Simulation summary

[DFT (PBE)] cubic LiPtGa2 (Fm-3m) (remark: without LO-TO splitting): maximum zone-center phonon frequency (no LO-TO splitting) = 335 cm-1
[MACE-MPA-0 (machine-learned potential)] CoNiAl2 (P4/mmm), at 16 GPa (remark: without LO-TO splitting): maximum zone-center phonon frequency (no LO-TO splitting) = 443 cm-1
[MACE-MPA-0 (machine-learned potential)] CuZn2O3 (P3m1) (remark: without LO-TO splitting): maximum zone-center phonon frequency (no LO-TO splitting) = 461 cm-1
[GFN1-xTB (tight binding)] Ga3AlAs3Sb (Pmm2) (remark: without LO-TO splitting): maximum zone-center phonon frequency (no LO-TO splitting) = 320 cm-1
[PBE+D3(BJ)] w-boron nitride, biaxially strained by -0.75% in the (0001) plane (remark: without LO-TO splitting): maximum zone-center phonon frequency (no LO-TO splitting) = 1132 cm-1; vs experiment: unstrained BN (hexagonal, AA' stacking, P63/mmc): highest zone-centre phonon = 1367 cm⁻¹ (infrared spectroscopy)
[DFT (PBE)] trigonal WAlN2 (P3m1) (remark: without LO-TO splitting): maximum zone-center phonon frequency (no LO-TO splitting) = 757 cm-1
[DFT (r2SCAN)] WMoO6 (P4cc) (remark: without LO-TO splitting): maximum zone-center phonon frequency (no LO-TO splitting) = 1053 cm-1
[DFT (PBEsol)] orthorhombic CdCoF4 (Cmmm) (remark: without LO-TO splitting): maximum zone-center phonon frequency (no LO-TO splitting) = 479 cm-1
[MACE-MPA-0 (machine-learned potential)] Cu2H2OS (Pm), +1.6% biaxial strain in the (001) plane (remark: without LO-TO splitting): maximum zone-center phonon frequency (no LO-TO splitting) = 3480 cm-1
[DFT (PBEsol)] rutile magnesium fluoride (P42/mnm) (remark: without LO-TO splitting): maximum zone-center phonon frequency (no LO-TO splitting) = 500 cm-1; vs experiment: highest zone-centre phonon = 511.2 cm⁻¹ (rutile, single crystal, 300 K, Raman spectroscopy)
[DFT (PBE)] LiAg2 (Fd-3m) (remark: without LO-TO splitting): maximum zone-center phonon frequency (no LO-TO splitting) = 240 cm-1
[RPBE] rhombohedral BiTlSe2 (R-3m) (remark: without LO-TO splitting): maximum zone-center phonon frequency (no LO-TO splitting) = 139 cm-1
[SevenNet-l3i5 (machine-learned potential)] hexagonal Y3CCl5 (P-62m) (remark: without LO-TO splitting): maximum zone-center phonon frequency (no LO-TO splitting) = 315 cm-1
[DFT (PBEsol)] trigonal ordered GaP0.5As0.5 (P3m1), (0001) plane strained biaxially by +2.4%, remaining dimensions unchanged (remark: without LO-TO splitting): maximum zone-center phonon frequency (no LO-TO splitting) = 336 cm-1
[rigid-ion Morse (force field)] rhombohedral barium titanate, biaxially strained by -0.8% in the (10-10) plane (remark: without LO-TO splitting): maximum zone-center phonon frequency (no LO-TO splitting) = 659 cm-1; vs experiment: unstrained BaTiO3 (R3m): highest zone-centre phonon = 522 cm⁻¹ (single crystal, Raman scattering)
[MACE-MPA-0 (machine-learned potential)] orthorhombic TaNb2P3 (Immm) (remark: without LO-TO splitting): maximum zone-center phonon frequency (no LO-TO splitting) = 331 cm-1
[DFT (PBEsol)] trigonal MgGeZnO3 (P3m1) (remark: without LO-TO splitting): maximum zone-center phonon frequency (no LO-TO splitting) = 565 cm-1
[MACE-MPA-0 (machine-learned potential)] rhombohedral lithium indium oxide (R-3m) (remark: without LO-TO splitting): maximum zone-center phonon frequency (no LO-TO splitting) = 474 cm-1
[DFT (PBEsol)] tetragonal palladium(II) fluoride (P42/mnm), constrained to the CoF2 lattice (remark: without LO-TO splitting): maximum zone-center phonon frequency (no LO-TO splitting) = 597 cm-1
[GFN1-xTB (tight binding)] GeSi3 (R3m), +4.5% biaxial strain in the (0001) plane (remark: without LO-TO splitting): maximum zone-center phonon frequency (no LO-TO splitting) = 389 cm-1; vs experiment: Si0.75Ge0.25 (diamond-type random alloy, Fd-3m): highest zone-centre phonon = 502 cm⁻¹ (film, 300 K, Raman scattering)
[MACE-MPA-0 (machine-learned potential)] trigonal lanthanum scandate (P3m1) (remark: without LO-TO splitting): maximum zone-center phonon frequency (no LO-TO splitting) = 560 cm-1
[DFT (PBE)] GeAsSe, sheet, in-plane uniaxial ε = +1%, ⊥ shortest lattice translation (remark: without LO-TO splitting): maximum zone-center phonon frequency (no LO-TO splitting) = 313 cm-1
[PET-OMat-S (machine-learned potential)] tetragonal ordered Sc0.25Ga0.5Al0.25N (P-42m) (remark: without LO-TO splitting): maximum zone-center phonon frequency (no LO-TO splitting) = 676 cm-1
[DFT (r2SCAN)] hexagonal carbon dioxide (P6222) (remark: without LO-TO splitting): maximum zone-center phonon frequency (no LO-TO splitting) = 1261 cm-1; vs experiment: CO2 (alpha-CO2 (cubic), Pa-3): highest zone-centre phonon = 2344 cm⁻¹ (film, 65 K, infrared transmission spectroscopy)